Calculated properties

## InGa$_2$PAs$_2$ in Imm2, orthorhombic
DFT (PBE) results
bulk modulus: 61 GPa

## Rh in Fm-3m
DFT (PBEsol) results
remark: doubtful
bulk modulus: 298 GPa
observed: bulk modulus 271 GPa (fcc)

## RuPdNi$_2$Si$_4$ in Pm, monoclinic
SevenNet-0 (machine-learned potential) results
bulk modulus: 160 GPa

## Sn6SSe3Te2 in C2/m
PET-MAD-S 1.6 (machine-learned potential) results
bulk modulus: 44 GPa

## Ga$_8$P$_2$As$_3$Sb$_3$ in P3m1, trigonal
MACE-MPA-0 (machine-learned potential) results
bulk modulus: 57 GPa

## Fe2Co2N in P4/mmm
MACE-MPA-0 (machine-learned potential) results
bulk modulus: 211 GPa

## ordered GeSe$_{0.25}$S$_{0.75}$ in Pm$\bar{3}$m, cubic
PET-OMat-S (machine-learned potential) results
bulk modulus: 56 GPa

## Li$_2$PbIn in I4/mmm, tetragonal
PET-MAD-S 1.6 (machine-learned potential) results
bulk modulus: 35 GPa

## Sn4SSeTe2 in C2/m
SevenNet-0 (machine-learned potential) results
bulk modulus: 39 GPa

## Hf$_3$Ge$_3$N$_8$ in R$\bar{3}$m, rhombohedral
DFT (PBE) results
bulk modulus: 195 GPa

## B2 ScAg in Pm$\bar{3}$m, cubic
r2SCAN meta-GGA results
bulk modulus: 89 GPa

## Zn3CdSnSiO8 in R3m
DFT (PBEsol) results
bulk modulus: 165 GPa

## Lu2GaInO6 in P-6m2
MACE-MPA-0+D3(BJ) (machine-learned potential) results
bulk modulus: 163 GPa

## AgZn in Pm-3m, on the lattice of CuZn
DFT (PBE) results
bulk modulus: 256 GPa

## β-HgS in F-43m
DFT (PBE) results
bulk modulus: 51 GPa
observed: HgS (phase not stated): bulk modulus 68.6 GPa

## rock salt ZrN in Fm$\bar{3}$m, cubic
AM05 results
bulk modulus: 269 GPa
observed: bulk modulus 248 GPa